PBEsol predicts that orthorhombic MnCrB3 in Cmcm has a volume per atom of 8 Å^3/atom.
r2SCAN predicts that tetragonal Ti3Bi4O12 in I4/mmm has a volume per atom of 13 Å^3/atom. In experiments on Ti3Bi4O12 (Fmmm), the volume is 12.97 Å³/atom (diffraction).
HSE06 gives orthorhombic AgSbS in Pnma a volume per atom of 27 Å^3/atom.
r2SCAN+rVV10 predicts that Bi3SbO7 in P-1 has a volume per atom of 15 Å^3/atom. Measurements on it find a volume of 14.88 Å³/atom (diffraction).
r2SCAN gives ZrMo3N4 in Pm-3m a volume per atom of 11 Å^3/atom.
r2SCAN predicts that EuZnGe in P63/mmc has a volume per atom of 23 Å^3/atom.
r2SCAN predicts that Y3Rh2Si3 in Cmcm has a volume per atom of 19 Å^3/atom.
r2SCAN predicts that orthorhombic NiYSi3 in Cmmm (NM calculation) has a volume per atom of 16 Å^3/atom. Experimentally, NiYSi3 (Amm2) has a volume of 16.59 Å³/atom (diffraction).
r2SCAN gives Li8TaNb7O24 in R3 a volume per atom of 11 Å^3/atom.
r2SCAN predicts that trigonal SnLi2N2 in P-3m1 has a volume per atom of 10 Å^3/atom.
rev-vdW-DF2 gives GeTe2 in I-42d a volume per atom of 33 Å^3/atom.
r2SCAN+U gives rhombohedral VGa3O7 in R3m a volume per atom of 12 Å^3/atom.